First-principles data

trigonal ordered Ga0.5Al0.5As0.5Sb0.5 [#156] by PET-MAD-S 1.6 (machine-learned potential) -> atomic volume 26 Å^3/atom
1T-SnSe2 [P-3m1], +1% uniaxial strain along [1-100] by GW (G₀W₀@PBE) -> computed direct band gap 1.212 eV; vs observed: unstrained SnSe2 (P-3m1): smallest direct gap = 1.62 eV (optical measurement)
trigonal Pd3P2S8 (palladium thiophosphate) [#164], (0001) plane strained biaxially by -1% by PBE+D3(BJ) -> harmonic mean of the directional hole effective masses 1.173 m₀, strain energy per atom 0.500 meV/atom, mean in-plane normal stress in the tension-positive convention -0.304 GPa
alpha-cristobalite SiO2 [P41212], at 3 GPa by r²SCAN+rVV10 (remark: without LO-TO splitting) -> maximum zone-center phonon frequency (no LO-TO splitting) 1161 cm⁻¹; vs observed: SiO2 (P41212) at ambient pressure: highest zone-centre phonon = 1196 cm⁻¹ (powder, infrared spectroscopy)
monoclinic ordered W0.625Mo0.375 [#3], sheared by +2.25% between the [001] and [010] axes by PBE -> near-Fermi-level density of states (DOS, window half-width ≈ 0.2 eV) 0.509 states/eV per atom, strain energy per atom 3.415 meV/atom, τ_shear 3.004 GPa
rhombohedral AgZn [#166] by PBE+D4 -> atomic volume 16 Å^3/atom; vs observed: AgZn (Pm-3m): volume = 15.72 Å³/atom (diffraction)
tetragonal Pb3ZrNb2O9 [#123] by AM05 -> near-Fermi-level density of states (DOS, window half-width ≈ 0.4 eV) 0.301 states/eV per atom
orthorhombic TaNbSe5 [#63], under 1 GPa by r2SCAN -> cell length a 9.613 Å, unit-cell parameter b 11.67 Å, unit cell dimension c 9.629 Å, theoretical density 4.113 g cm⁻³, mean nearest-neighbour (NN) spacing 2.422 Å, shortest center-to-vertex distance in the Nb coordination polyhedron 2.383 Å
Mg2Zn3O5 [Imm2], -0.5% biaxial strain in the (001) plane by HSE06@PBE -> computed direct band gap 3.222 eV; vs observed: Zn0.6Mg0.4O (alloy, wurtzite, P63mc): optical gap = 4.35 eV (film, 298 K, direct-gap plot, excitonic edge, barrier layer, optical transmittance)
rhombohedral Li4In2GaAs [#166], [11-20] axis strained uniaxially by +0.8% by SevenNet-0 (machine-learned potential) -> strain energy per atom -0.191 meV/atom, uniaxial tensile stress (negative in compression) -0.299 GPa
cubic strontium hafnate [#221] by AM05 -> electron band mass 0.47 m₀
W2MoS4Se2, sheet, +1% biaxial strain in its plane by RPBE -> computed direct band gap 1.649 eV
orthorhombic SrCaMn2O5 [#47] by PBEsol -> theoretical density 4.976 g cm⁻³, mean nearest-neighbour (NN) spacing 2.031 Å, cell length a 3.652 Å, unit-cell parameter b 5.381 Å, unit cell dimension c 5.392 Å, Mn-site bond distance averaged over the first neighbor shell 1.889 Å
orthorhombic Pb2ZrGeO6 [#38], (100) plane strained biaxially by -3.6% by revPBE -> strain energy per atom 12.33 meV/atom, mean in-plane normal stress in the tension-positive convention -4.150 GPa
tetragonal ZrNbN2 [#141], (001) plane strained biaxially by +1% by LDA -> cell length a 4.490 Å, unit cell dimension c 8.839 Å, theoretical density 7.909 g cm⁻³, mean nearest-neighbour (NN) spacing 2.202 Å, shortest center-to-vertex distance in the Nb coordination polyhedron 2.194 Å, maximum distance from Nb to its first-shell neighbors 2.245 Å
orthorhombic Hf2N2O [#36] by PBEsol (remark: doubtful) -> theoretical density 6.761 g cm⁻³, mean nearest-neighbour (NN) spacing 1.966 Å, unit-cell parameter b 6.263 Å, unit cell dimension c 5.793 Å, average distance from the Hf site to its 4 nearest neighbors 2.007 Å